Task: estimate the HSE06 result for SrCaPI (space group Pmm2).
Answer: computed band gap 1.46 eV

Q: What does PET-OMAD-S+D3(BJ) (machine-learned potential) give for zinc-blende CuCl (space group F-43m) (+4.5% uniaxial strain along [110])?
A: The volume is 17.9 Å³/atom.
As measured, unstrained CuCl (F-43m) has a volume of 19.90 Å³/atom (diffraction).

Q: What does LDA give for Cd₃GaN (space group Pm-3m) (same cell size and shape as Zn₃GaN)?
A: The density of states within about 0.2 eV of the Fermi level is 0.406 states/eV per atom.

Task: estimate the PBE result for MgCd2Te3 (space group I-4m2).
Answer: volume 35.6 Å³/atom

Task: estimate the PBE result for CdHgSSe (space group P3m1).
Answer: formation energy -0.41 eV/atom

Task: estimate the HSE06 result for a sheet of LiInCl₄.
Answer: electron affinity 4.17 eV

Q: What does HSE06 give for Cu₂HOI (space group Pnma) (at 4 GPa)?
A: The computed smallest direct gap is 2.627 eV.

Q: What does PW91 give for CoNiSbI (space group P3m1)?
A: The net magnetic moment is 0.55 μB/atom.

Task: estimate the PBEsol result for HfTiBN (space group R3m) ((0001)-plane biaxial strain: +1%).
Answer: computed band gap 0.00 eV

Q: What does PBE give for ordered Hf₀.₆Zr₀.₄C (space group C2/m)?
A: The formation energy is -0.98 eV/atom.

Q: What does r2SCAN give for cubic Li₃Bi?
A: The volume is 18.6 Å³/atom.

Task: estimate the PBEsol result for NbOS (space group Pmn21).
Answer: volume 15.4 Å³/atom

Q: What does optB88-vdW give for δ′-NbN ([0001] axis strained by +2%, remaining dimensions unchanged)?
A: The density of states within about 0.2 eV of the Fermi level is 0.199 states/eV per atom, the mean Fermi velocity is 3.989 10⁵ m/s, the energy relative to the unstrained cell is 8.105 meV/atom and the uniaxial stress, positive in tension is 11.91 GPa.

Q: What does PBEsol give for ordered Hf₀.₂₅Ti₀.₇₅O₂ (space group P2/m) ((001)-plane biaxial strain: -1%)?
A: The hole mass (harmonic mean over directions) is 2.542 m_e, the energy relative to the unstrained cell is 2.240 meV/atom and the mean in-plane stress, positive in tension is -3.096 GPa.

Task: estimate the r2SCAN result for ordered HfW₀.₅Mo₀.₅N₂ (space group C2/m) (under uniaxial strain of -1.2% in the [010] direction).
Answer: volume 10.8 Å³/atom

Task: estimate the PBEsol result for KSbS2 (space group C2/c) (+1.12% shear strain between [001] and [010]).
Answer: mean electron effective mass 0.44 m_e

Task: estimate the PET-MAD-S 1.6+D3(BJ) (machine-learned potential) result for SnO (space group Pmn2₁) (shear strain of +0.75% between the [001] and [100] directions).
Answer: energy relative to the unstrained cell 0.068 meV/atom and shear stress 0.169 GPa

Task: estimate the r2SCAN result for ordered ZnSe₀.₅Te₀.₅ (space group P2) ((100)-plane biaxial strain: +2.4%).
Answer: computed band gap 1.04 eV
Experiment gives unstrained ZnSe0.5Te0.5 (alloy, F-43m) a band gap of 2.12 eV.

Task: estimate the PBEsol result for AgMgBO3 (space group P63/mmc).
Answer: static dielectric constant 10.4

Q: What does PBEsol give for Sr2NbWO6 (space group P4/m)?
A: The density of states within about 0.2 eV of the Fermi level is 0.241 states/eV per atom.

Task: estimate the PBEsol result for YGa₂ (space group P6/mmm) (under uniaxial strain of -1.5% in the [0001] direction) (remark: doubtful: two programs disagree under PBEsol).
Answer: uniaxial stress, positive in tension -1.083 GPa

Q: What does GW (G₀W₀@LDA) give for lonsdaleite (C) (space group P63/mmc) (-3% biaxial strain in the (10-10) plane)?
A: The computed smallest direct gap is 6.121 eV.
In experiments on unstrained C (diamond, Fd-3m), the smallest direct gap is 7.12 eV (onset of direct absorption, natural diamond, optical absorption).

Q: What does revTPSS give for MnFe₂ (space group P-3m1) (remark: doubtful: it includes the strain energy of another functional's geometry)?
A: The formation energy is 0.09 eV/atom.

Q: What does PBE give for Ni₃Ag₃Sn₂ (space group Pmm2) (under uniaxial strain of -1.6% in the [001] direction)?
A: The lattice constant a is 4.484 Å, the lattice constant b is 5.712 Å, the lattice constant c is 5.039 Å, the density is 9.484 g/cm³, the mean distance to the nearest neighbour is 2.697 Å and the shortest distance from Ni to its first shell of neighbours is 2.630 Å.